With PBEsol, we obtain for Sn$_2$Ag$_3$Cu$_3$Sb$_2$ (space group Pm) (remark: doubtful) an electronic density of states near the Fermi level (within about 0.2 eV) of 0.394 states/eV per atom.

Experiment gives SnPtMn (F-43m) an ordered moment of 3.52 μB (cubic half-Heusler, for Mn, 2 K, powder neutron diffraction). With LDA, we obtain for half-Heusler SnPtMn (space group F$\bar{4}$3m) an electronic density of states near the Fermi level (within about 0.2 eV) of 0.655 states/eV per atom, a ⟨v$_F$⟩ of 4.670 10⁵ m/s, a spin polarisation of the electronic states near the Fermi level of -18.18 % and a largest local magnetic moment (spin contribution) of 3.508 μ_B.

Calculations on CoHf$_3$O (space group Cmcm) with HSE06 yield a V/N of 15.4 Å3/atom.

Calculations on ZrAgPO$_5$ (space group C2/c) with r2SCAN yield a formation energy per atom of -2.57 eV/atom.

With r2SCAN, we obtain for K2SeCl2Br4 (space group I4/m) (remark: doubtful) a hole effective mass m$_h$* harmonically averaged over directions of 1.306 m_0.

Calculations on ordered Sr$_{0.5}$Ca$_{0.5}$P$_2$ (space group C2) with HSE06 yield a V/N of 22.6 Å3/atom.

With optB88-vdW, we obtain for Al$_2$Au$_2$GeO$_6$ (space group C2/m) a calculated direct band gap of 0.879 eV.

With HSE06, we obtain for HgCu$_2$GeSeTe$_3$ (space group Cm) (on the lattice of Cu2HgGeSTe3) (remark: doubtful) a calculated VBM–CBM gap of 0.33 eV.

With r²SCAN+SOC, we obtain for Y4Ir7Si6 (space group Im-3m) a V/N of 16.5 Å3/atom.

With OFR2, we obtain for Ni$_3$Hf$_2$Si$_4$ (space group P$\bar{3}$m1) an electronic density of states near the Fermi level (within about 0.2 eV) of 0.350 states/eV per atom.

With PET-OMat-S (machine-learned potential), we obtain for Nb$_2$Ta$_6$Hf (space group P$\bar{3}$m1) a bulk elastic modulus of 164 GPa.

With HSE06, we obtain for Mg$_2$Hg$_2$S$_3$Te (space group Cm) a strong-absorption edge at α = 10 × 10⁴ cm⁻¹ of 2.581 eV, a R at 589 nm of 21.11 %, an index of refraction at 589 nm of 2.661, an absorption index k at 589 nm of 0.301, an index of refraction at 193 nm of 2.587 and an absorption index k at 193 nm of 1.358.

Calculations on Nb$_3$Co$_2$Ge$_4$ (space group C2/m) with PBEsol yield an electronic density of states near the Fermi level (within about 0.2 eV) of 0.661 states/eV per atom, a spin polarisation of the electronic states near the Fermi level of -5.65 % and a largest local magnetic moment (spin contribution) of 0.387 μ_B.

With MACE-MPA-0 (machine-learned potential), we obtain for La$_2$As (space group I4/mmm) a bulk elastic modulus of 57 GPa.

Calculations on CuPdHf (space group I4mm) (-1% biaxial strain in the (110) plane) with r²SCAN+D3(BJ)-ATM yield an electronic density of states near the Fermi level (within about 0.2 eV) of 0.355 states/eV per atom, a ⟨v$_F$⟩ of 5.385 10⁵ m/s, a strain energy per atom of 3.834 meV atom⁻¹ and a mean in-plane stress (negative in compression) of -3.945 GPa.

Calculations on InPt$_4$La$_2$Si$_3$ (space group P$\bar{4}$m2) (+1% biaxial strain in the (001) plane) with TASK yield a calculated VBM–CBM gap of 0.00 eV.

With PBEsol, we obtain for NiCo$_4$Fe$_4$Mn (space group P4mm) (-3% uniaxial strain along [110]) a unit-cell parameter a of 2.433 angstrom, a length of lattice vector c of 17.73 angstrom, a ρ$_{calc}$ of 9.071 g/cm^3, a nearest-neighbor distance averaged over all atoms of 2.417 angstrom, a minimum first-shell coordination distance d$_{min}$ of Ni of 2.433 angstrom and a d$_{max}$ from Ni to its first coordination shell of 2.525 angstrom.

With HSEsol, we obtain for ZnCdSr$_2$O$_2$Te$_2$ (space group P3m1) a V/N of 23.9 Å3/atom.

As measured, unstrained YNbO4 (C2/c) has a volume of 12.36 Å³/atom (diffraction). Calculations on tetragonal yttrium niobate (+2% biaxial strain in the (001) plane) with PBEsol yield a V/N of 12.5 Å3/atom.

With r2SCAN, we obtain for PbSnTe2 (space group P2/m) a ρ$_{calc}$ of 7.165 g/cm^3 and a nearest-neighbor distance averaged over all atoms of 3.228 angstrom.

Calculations on Sb$_4$SSe$_3$Te$_2$ (space group R3m) (-2% biaxial strain in the (0001) plane) with HSE06+D3 yield a V/N of 27.7 Å3/atom.

Calculations on Zn$_2$Sb$_2$O$_7$ (space group C2/m) (-1.2% uniaxial strain along [001]) with PBEsol yield an average electron effective mass of 0.26 m_0.

With PET-OMat-S (machine-learned potential), we obtain for NiPt$_2$Ti$_3$Si$_3$ (space group P3m1) (-2% uniaxial strain along [11-20]) a strain energy per atom of 3.978 meV atom⁻¹ and a σ$_{uniaxial}$ (tensile > 0) of -3.874 GPa.

Calculations on SnTi$_2$ZrS$_8$ (space group P3m1) with HSE06 yield a calculated direct band gap of 1.420 eV.